## Ti2TcB2 (space group P4/mbm)
isotropic Eliashberg theory in r²SCAN results
superconducting temperature by isotropic Eliashberg theory in r2SCAN: 0.0 K

## Bi2Ga2Se5 (space group P-3m1, no. 164), temperature: 300
Boltzmann equation in PET-MAD (on a structure that the potential relaxed and DFT didn't) results
free path beyond which half of the heat is carried at 300 K by the Boltzmann equation in a learned potential: 28.9 nm

## Ca2Ga3SiH2 (space group P4mm)
the learned potential PET-MAD, at its own relaxed structure and not DFT's results
volume in a learned potential, at its own relaxed structure: 17.32 Å³ per atom
formation energy in a learned potential, at its own relaxed structures: -0.419 eV per atom
energy above rivals in a learned potential, at its own relaxed structures: 82 meV per atom

## Rh2ZnIn (space group Fm-3m, no. 225)
r²SCAN results
phonon-limited resistivity at 300 K along the best direction in r2SCAN: 3.60 μΩ cm
ratio of the highest to the lowest resistivity by direction in r2SCAN: 1
phonon-limited resistivity at 77 K by Ziman's formula in r2SCAN: 0.61 μΩ cm
rise of the phonon-limited resistivity with temperature at 300 K in r2SCAN: 0.356 % per K
Drude lifetime of the electrons at 300 K: 42.6 fs
plasma energy in r2SCAN: 5.65 eV

## Zr2BCl2 (space group P-3m1, no. 164)
r²SCAN, for the best-conducting or the mean polarisation results
photon energy at which transitions between bands give an ε2 of 1 for the best-conducting or the mean polarisation: 1.12 eV
energy of the lowest plasmon for the best-conducting or the mean polarisation: 6.22 eV

## Sr2GeSe4 (space group P21)
HSE06 results
theoretical band gap: 2.6 eV
expt.: Sr2GeSe4 (Ama2): band gap = 2.0 eV (optical)

## ZnIn2Se4 (space group I-4), temperature: 300, bands: hse06, carriers: holes, doping: 19
perturbation theory (r²SCAN) results
electronic permittivity, as AMSET was given it: 6.8

## Ba2AgO2Cl (space group R-3m)
r²SCAN+rVV10 results
volume: 26 Å³ per atom

## Na2Ni3S4 (space group Fddd)
HSE06 results
theoretical least direct gap: 2.06 eV

## Zr3SiN (space group Cmcm, no. 63)
r²SCAN results
phonon-limited resistivity at 300 K along the best direction in r2SCAN: 18.23 μΩ cm

## AuIn2 (space group Fm-3m)
r²SCAN results
volume: 24 Å³ per atom
expt.: volume = 22.91 Å³/atom (diffraction)

## AgBiI4 (space group P2/m, no. 10)
r²SCAN+D4 results
density: 5.90 g/cm³
energy above competing phases: 21 meV/atom

## CeThO4 (space group P4/mmm)
r²SCAN+rVV10 results
net magnetic moment: 0.0 μB per atom

## CdZrO3 (space group R3c, no. 161)
r²SCAN+rVV10 results
net magnetic moment: 0.0 μB per atom

## YAlC (space group Cmcm, no. 63)
r²SCAN results
formation energy: -0.3 eV per atom

## YAgSe2 (space group R-3m)
r²SCAN+rVV10 results
theoretical band gap: 1.9 eV